## Ba₂IrScO₆ in P4/mmm, P4/mmm ordering, 67% unlike pairs
DFT-r2SCAN results
volume: 13.7 Å³/atom

## Ti₂Cu₃ in I4/mmm, -0.5% (001) biaxial strain
EAM (force field) results
volume: 14.2 Å³/atom
measured: unstrained Ti2Cu3 (I4/mmm): volume = 13.77 Å³/atom (diffraction)

## Cs₄TlSb₃ in Pmm2
PET-MAD-S 1.6 (machine-learned potential) results
volume: 48.2 Å³/atom

## In₅AlP₆ in C2/m
DFT-r2SCAN results
remark: doubtful: this method may have relaxed the cell to another structure than the given one
volume: 20.6 Å³/atom

## Zr3SSe3Te2 in P3m1, -2.4% biaxial strain in the (0001) plane
r2SCAN+D3(BJ) results
volume: 25.8 Å³/atom

## ordered Sr₂AsCl₀.₅Br₀.₅ in P2/m, P2/m ordering, 46% unlike pairs
PET-MAD-S 1.6+D3(BJ) (machine-learned potential) results
volume: 31.5 Å³/atom

## Cd₃Mg₃Se₂Te₄ in Cm
SevenNet-l3i5 (machine-learned potential) results
volume: 33.1 Å³/atom

## C8H6F3NO in P-1, at 3 GPa
r2SCAN+D3(BJ)-ATM results
volume: 8.4 Å³/atom
measured: C8H6F3NO (P-1) at ambient pressure: volume = 10.30 Å³/atom (150 K, diffraction)

## La₂NiAl₄Ge₂ in I4/mmm
MACE-MPA-0 (machine-learned potential) results
volume: 20.6 Å³/atom

## Mo₄W₅ in C2/m
EAM (force field) results
volume: 15.9 Å³/atom

## Ag2GeS3 in Cc, -1.5% biaxial strain in the (001) plane
DFT-PBEsol results
volume: 21.2 Å³/atom
measured: unstrained Ag2GeS3 (Cmc21): volume = 22.06 Å³/atom (diffraction)

## ZnWO₄ in P2/c
N12 results
volume: 10.9 Å³/atom
measured: volume = 11.03 Å³/atom (diffraction)

## AgBC₄N₄ in P-43m, -0.8% (001) biaxial strain
DFT-PBEsol results
volume: 18.3 Å³/atom

## Y2Si2O7 in P21/m, +1% biaxial strain in the (010) plane
DFT-PBEsol results
volume: 12.9 Å³/atom
measured: unstrained Y2Si2O7 (P21/m): volume = 12.79 Å³/atom (diffraction)

## BaZn₂As₂ in P-3m1, +1% (0001) biaxial strain
PET-OMAD-S (machine-learned potential) results
volume: 23.8 Å³/atom
measured: unstrained BaZn2As2 (Pnma): volume = 23.19 Å³/atom (diffraction)

## Nb₂MoNi in Fm-3m
DFT-HSE06 results
remark: doubtful: a missing or small moment may come from starting with too little spin, or none
volume: 15.5 Å³/atom

## Hf4SnS4Se6 in P3m1, +2% uniaxial strain along [1-100]
rev-vdW-DF2 results
volume: 24.3 Å³/atom

## Ti₆O in P-31m
PET-OMat-S (machine-learned potential) results
volume: 15.4 Å³/atom
measured: volume = 15.43 Å³/atom (diffraction)

## Mn5B2Ga in I4/mcm
SevenNet-0 (machine-learned potential) results
volume: 10.5 Å³/atom

## Ru₂Ni in C2/m
SevenNet-0 (machine-learned potential) results
volume: 13.0 Å³/atom

## NaLiRaSnSe₄ in I-4
DFT-r2SCAN results
volume: 29.5 Å³/atom

## CuInW₂Se₈ in C2/c
DFT-PBEsol results
volume: 22.4 Å³/atom

## Ta₃CrAl₂C₂ in P3m1, +3% (0001) biaxial strain
SOGGA results
volume: 13.8 Å³/atom

## NbS in P-6m2, +1.5% uniaxial strain along [1-100]
DFT-PBEsol results
volume: 15.3 Å³/atom
measured: unstrained NbS (P-6m2): volume = 15.55 Å³/atom (diffraction)

## Ti₂PSn in P6₃/mmc
vdW-DF2 results
volume: 19.6 Å³/atom

## LaY₃Ge₂Mo₂O₁₆ in C2, +3% (010) biaxial strain
DFT-PBEsol results
volume: 12.5 Å³/atom

## Sc₅CN₄ in I4/m
r2SCAN-L results
volume: 11.6 Å³/atom

## HfTa2VO8 in C222
DFT-r2SCAN results
volume: 13.1 Å³/atom

## Cs₃K₂AgSb₂ in R-3m, -1.2% (10-10) biaxial strain
DFT-PBEsol results
volume: 39.5 Å³/atom

## W₄IrPt₃ in Fmm2, [010] axis strained uniaxially by -0.8%
PET-OMat-S (machine-learned potential) results
volume: 15.4 Å³/atom

## NiPdSn₂O₈ in Imm2
DFT-r2SCAN results
volume: 10.9 Å³/atom

## Ag₄NiIn₃ in P2/m
DFT-r2SCAN results
volume: 18.5 Å³/atom